[DFT-r2SCAN] Y4Zn3Al [#47]: net moment = 0.00 μB/atom
[DFT-r2SCAN] ZnHfF6 [#148]: electronic permittivity by r2SCAN = 2.30
[DFT-r2SCAN] Ta4Mo3Ir [Pmmm]: volume = 16.5 Å³/atom
[r²SCAN0] MnGa7Rh8F48 [P-1] (remark: the magnetic order is undecided): net moment = 0.06 μB/atom
[r²SCAN with spin-orbit coupling] BiCu16Ga15Te16S16 [P1]: spin splitting at the conduction edge in r2SCAN = 4 meV, linear coefficient of the conduction edge's spin splitting in r2SCAN = 0.36 eV Å, share of Rashba's pattern in the conduction edge's spins in r2SCAN = 91 %, share of the conduction edge's spins on one axis in r2SCAN = 59 %, overall share of the conduction edge's spins on one axis in r2SCAN = 58 %, valley splitting of the valence edge in r2SCAN = 0.000 meV
[DFT-r2SCAN] Sr3Ag2Ga9 [#71], (123) slab: surface energy = 0.78 J/m2
[r²SCAN+rVV10] Nd3Sb2Se [#71]: bulk modulus = 67 GPa
[band alignment (HSE06, as a correction to r²SCAN+rVV10)] La2O2Te (lanthanum oxytelluride) [#139], (103) slab: limiting barrier from rutile TiO2 by HSE06 = -3.80 eV, barrier for holes from rutile TiO2 by HSE06 = -3.80 eV, barrier for electrons from rutile TiO2 by HSE06 at the most stable face = 3.31 eV
[r²SCANh] Zn16Ta7NbN24 [Pm]: net moment = 0.00 μB/atom
[the study of a defect in HSE06 (with r²SCAN+rVV10's lattice and size correction)] ZrMo2O8 (zirconium molybdate) [#12], Hf_i center: defect's deepest level by HSE06, from the nearer band edge = 1.49 eV
[DFT-r2SCAN] Sr2NbO4 [#64], (010) slab: surface energy = 0.84 J/m2
[DFT-r2SCAN] AgCuAl2S4 [#121], (001) slab: surface energy = 0.62 J/m2
[r²SCAN+U ΔSCF, scaled to measurement] HeLu2Hf2O7 [#227]: estimated energy of Ce³⁺'s lowest 4f-5d absorption = 3.46 eV
[DFT-r2SCAN] Y2Pt3Al5 [#72]: density = 8.12 g/cm³, energy above competing phases = 40 meV/atom, cohesive energy = 5.40 eV/atom, states at Fermi level = 0.37 per eV per atom
[DFT-r2SCAN] Hf4NiN2 [#63]: energy of formation = -1.32 eV/atom
[r²SCAN+rVV10] CsCl-type thorium monotelluride, (210) slab: work function = 3.42 eV
[DFT-r2SCAN] Zr4AlN2 [#194]: energy of formation = -1.26 eV/atom
[DFT-r2SCAN] YTa3N6 [#11], (101) slab: surface energy = 0.92 J/m2
[DFT-r2SCAN] Ta2NbB2 [P4/mbm], (100) surface: surface energy = 3.41 J/m2
[DFT-HSE06] Mg8Al8AsO8N7 [#1]: calculated band gap with spin-orbit coupling = 3.34 eV, density = 3.16 g/cm³, energy above competing phases = 152 meV/atom
[DFT-r2SCAN] Hf2TiN [Immm]: volume = 16.2 Å³/atom
[DD-RSH-CAM with spin-orbit coupling] CaZnOS [P63mc]: calculated excess of the least direct gap over the band gap by DD-RSH-CAM = 0.00 eV
[HSEsol] Ga18O19(AsO4)5(NO3) [#1]: volume = 11.0 Å³/atom
[DFT-PBEsol] C40 niobium disilicide: volume = 14.4 Å³/atom; vs expt.: volume = 14.60 Å³/atom (diffraction)